PET-OMat-S+D3(BJ) (machine-learned potential) predicts that delafossite CuGaO2 [R-3m] (at 10 GPa) has an average volume per atom of 10 Å³ per atom. In experiments on CuGaO2 (R-3m) at ambient pressure, the volume is 11.32 Å³/atom (diffraction). MACE-MPA-0 (machine-learned potential) gives MgCd2O3 [Immm] an average volume per atom of 12 Å³ per atom. PBEsol gives TlSeO3F [P21/m] an average volume per atom of 16 Å³ per atom. HSE06 predicts that Na2LiP [P63/mmc] has an average volume per atom of 20 Å³ per atom. HSE03+SOC gives Hf2CrIn [P4/mmm] (+2.4% uniaxial strain along [100]) an average volume per atom of 19 Å³ per atom. PBEsol gives La2CaAl [P4/mmm] (remark: doubtful: it relaxed to a cell whose proportions differ from the given one's by over 8%) an average volume per atom of 32 Å³ per atom. SevenNet-0 (machine-learned potential) predicts that YZn5Sb [P4/mmm] has an average volume per atom of 21 Å³ per atom. HSEsol+SOC gives Cs2GeP2 [Ibam] an average volume per atom of 33 Å³ per atom. SCAN gives LaIrP [P63/mmc] an average volume per atom of 21 Å³ per atom. PET-OMat-S (machine-learned potential) predicts that spinel cadmium indate (+2% biaxial strain in the (110) plane) has an average volume per atom of 15 Å³ per atom. In the lab, unstrained CdIn2O4 (Fd-3m) shows a volume of 13.75 Å³/atom (diffraction). SOGGA gives K3TaS4 [P-43m] an average volume per atom of 56 Å³ per atom. In experiments on K3TaS4 (Pnma), the volume is 29.71 Å³/atom (293 K, diffraction). r2SCAN+D3(BJ) gives HfTeSe [C2/m] an average volume per atom of 28 Å³ per atom. HSE06 predicts that CZTSe (Cu2ZnSnSe4) [I-42m] (-2.4% uniaxial strain along [110]) has an average volume per atom of 23 Å³ per atom. In experiments on unstrained Cu2ZnSnSe4 (I-42m), the volume is 22.93 Å³/atom (diffraction). BLYP+D3(BJ) gives Cu2CdGeTe2Se2 [C2] an average volume per atom of 26 Å³ per atom. PBEsol gives Mg2Cd2STe3 [Cm] (-1.2% biaxial strain in the (001) plane) an average volume per atom of 31 Å³ per atom. PET-OMat-S (machine-learned potential) predicts that CdZn3Se2Te2 [Pm] has an average volume per atom of 28 Å³ per atom.